Calculated properties

Q: What does HSE06 give for low-pressure magnesium boron nitride (-1.5% (0001) biaxial strain)?
A: The calculated E_gap is 2.77 eV.

Q: What does LDA give for GaAlS2Se (Cm)?
A: The conduction-band effective mass is 0.21 m₀.

Q: What does r2SCAN give for cubic BaMoO3 (-2% [111] uniaxial strain)?
A: The density of electronic states g(E) within roughly 0.2 eV on either side of the Fermi level is 0.377 states/eV per atom, the E(ε) − E(0) is 4.065 meV per atom and the uniaxial stress (tension positive) is -4.976 GPa.

Q: What does r2SCAN give for TiS2 (Pa-3)?
A: The wavenumber of the lowest-lying optical phonon at the Brillouin zone centre (negative if imaginary) is -100.5 cm⁻¹.

Q: What does SevenNet-0 (machine-learned potential) give for SbScTe (P4/nmm)?
A: The average volume per atom is 27.9 A^3/atom.

Q: What does r2SCAN give for GaMoNi2 (P4/mmm)?
A: The density ρ is 9.502 g/cm^3, the average nearest-neighbor distance ⟨d_NN⟩ is 2.522 Å, the cell parameter a is 2.673 Å, the c is 6.923 Å and the ⟨d_NN⟩ (Ga site, 12-fold coordination) is 2.544 Å.

Task: estimate the r²SCAN+rVV10 result for Au4Ba2InMgZn4 (C2/m).
Answer: average volume per atom 22.4 A^3/atom

Q: What does rMS-RPBEl give for NbRu2Al (Fm-3m)?
A: The average volume per atom is 14.6 A^3/atom.
In the lab, it shows a volume of 14.43 Å³/atom (diffraction).

Task: estimate the OFR2 result for Mn3Ni2 (Immm).
Answer: calculated E_gap 0.00 eV

Q: What does r²SCAN+SOC give for WRu3Si4 (R3) (+0.75% shear strain between [11-20] and [1-100])?
A: The density of electronic states g(E) within roughly 0.2 eV on either side of the Fermi level is 0.521 states/eV per atom, the E(ε) − E(0) is 0.288 meV per atom and the shearing stress (τ) is 0.918 GPa.

Q: What does LDA give for BaAsH (R3m)?
A: The average volume per atom is 24.3 A^3/atom.

Task: estimate the r2SCAN result for AsPd5Sc (P4/mmm).
Answer: density of electronic states g(E) within roughly 0.2 eV on either side of the Fermi level 0.233 states/eV per atom

Q: What does r²SCAN+D3(BJ)-ATM give for K2YO6Br (Fm-3m)?
A: The ΔH_f is -1.45 eV per atom.

Task: estimate the HSE06 result for K2NiF4-type dicalcium silicate (I4/mmm) (+4.5% shear, axes [001] and [100]).
Answer: average nearest-neighbor distance ⟨d_NN⟩ 1.941 Å, minimum first-shell distance around Si 1.783 Å and longest Si bond length in the first coordination shell 1.800 Å

Task: estimate the PBEsol result for AlGaInN3 (P3m1) (P = 5 GPa).
Answer: calculated minimum direct band gap 0.863 eV

Q: What does PET-OMat-S (machine-learned potential) give for Mn3Ta2Ti (P4/mmm)?
A: The average volume per atom is 14.0 A^3/atom.